Simulation summary

indium monosulfide (R3m), on the lattice of InSe by HSE06@PBE -> calculated energy band gap 0.8 eV; vs experiment: unstrained InS (Pnnm): band gap = 1.9 eV (single crystal, 300 K, optical measurements)
HgZnSn2O6 (R3), +2.4% biaxial strain in the (0001) plane by PBEsol -> calculated energy band gap 0.3 eV
BaPbZr2O6 (Pmm2) by PBEsol -> calculated energy band gap 3.2 eV
InAlO3 (P6_3/mmc), +2% biaxial strain in the (0001) plane, other dimensions held by PBEsol -> calculated energy band gap 2.0 eV
InGa2P3 (P6_3mc) by r2SCAN+D4 -> calculated energy band gap 1.3 eV
GeHfO3 (Amm2) by HSE06@PBE -> calculated energy band gap 3.5 eV
Sc5AlN6 (P-3m1) by r2SCAN -> calculated energy band gap 0.5 eV
Sr2InTaO6 (Fm-3m) by PBE -> calculated energy band gap 4.1 eV; vs experiment: Sr2InTaO6 (P21/c): band gap = 3.84 eV (powder, diffuse reflectance)
rhombohedral perovskite potassium niobate by PBE -> calculated energy band gap 2.2 eV
In3Al5P8 (Cm) by optB88-vdW -> calculated energy band gap 1.6 eV
paraelectric lithium niobate, at 16 GPa by HSE06@PBE -> calculated energy band gap 4.7 eV; vs experiment: LiNbO3 (R3c) at ambient pressure: optical gap = 3.72 eV (single crystal, nominally pure, congruent composition (Li-deficient), optical transmission edge)
Mg5CdO6 (Cm) by PBEsol -> calculated energy band gap 2.1 eV
NiCoB2 (P21/m) by revPBE -> calculated energy band gap 0.0 eV
AlBN2 (Pmm2), at 1.5 GPa by PBE0 -> calculated energy band gap 4.7 eV
MgCu2 (I4/mmm) by r2SCAN+D3(BJ) -> calculated energy band gap 0.0 eV; vs experiment: MgCu2 (Fd-3m): band gap = 0 eV (metallic, no gap)
Bi2Sb2S3Te3 (R3m), +3% biaxial strain in the (001) plane by r2SCAN+D3(BJ) -> calculated energy band gap 0.4 eV
TaW7 (Cmmm) by optB88-vdW -> calculated energy band gap 0.0 eV
Ga2Al2SbAs3 (Fmm2), at 4 GPa by GW (G₀W₀@PBE) -> calculated energy band gap 1.4 eV
tetragonal LiH2N by HSE06@PBE -> calculated energy band gap 4.8 eV
14H-SiC (P3m1), at 7.5 GPa by PBE0@PBE -> calculated energy band gap 3.4 eV; vs experiment: SiC (8-layer polytype, P63mc) at ambient pressure: band gap = 2.8 eV (optical)
In6GaSb7 (R3m) by revPBE -> calculated energy band gap 0.0 eV
rhombohedral BaTiO3 (R3m), +2.4% biaxial strain in the (0001) plane, other dimensions held by vdW-DF-cx -> calculated energy band gap 2.4 eV; vs experiment: unstrained BaTiO3 (tetragonal, P4mm): band gap = 3.3 eV
Mg3ZnCd2S3Se3 (Cm) by r2SCAN -> calculated energy band gap 2.3 eV
defect chalcopyrite zinc indium selenide, +2.25% biaxial strain in the (001) plane by HSE06 -> calculated energy band gap 1.9 eV; vs experiment: unstrained ZnIn2Se4 (defect chalcopyrite, I-4): band gap = 1.82 eV (photoelectric)